DFT results

MS-B86bl predicts that Si4Se5S (C2/m) (remark: doubtful: it includes the strain energy of another functional's geometry) has a heat of formation of -0.04 eV per atom.
DFT (PBEsol) gives orthorhombic FeSi₂ (Cmce) (under biaxial strain of -1% in the (010) plane) a volume of 12.0 Å^3/atom. When unstrained FeSi2 (Cmce) is measured, the volume is 12.54 Å³/atom (diffraction).
SCAN+rVV10 predicts that Sr3Fe2O4Cl2 (I4/mmm) has a density of states N(E) averaged over approximately E_F ± 0.4 eV of 0.243 states/eV per atom, a spin polarization near E_F of -70.61 % and a largest on-site spin moment of 3.540 μB. As measured, it has an ordered moment of 2.82 μB (for Fe).
DFT (LDA) predicts that trigonal Mn₂Ga₃ (P-3m1) (-3.6% (0001) biaxial strain, out-of-plane dimension fixed) has a theoretical band gap of 0.00 eV.
DFT (r2SCAN) gives trigonal LaNiO₆Br (P312) (remark: not the ground state; doubtful: two programs disagree under PBEsol) a volume of 12.7 Å^3/atom.
PET-MAD-S 1.6 (machine-learned potential) predicts that Y3InN2 (P63/mmc) (at 8 GPa) has a volume of 17.6 Å^3/atom.
hybrid DFT (HSE06) predicts that tetragonal TlHBr₂ (I4/mcm) (strained +1.5% in shear between [110] and [001]) has a mean nearest-neighbour distance of 2.145 Å, a minimum first-shell distance around Tl of 3.485 Å and a longest center-to-vertex distance in the Tl coordination polyhedron of 3.533 Å.
GW (G₀W₀@r2SCAN) gives monoclinic S (P2₁/c) (at 1.5 gigapascals) a theoretical smallest direct gap of 3.697 eV.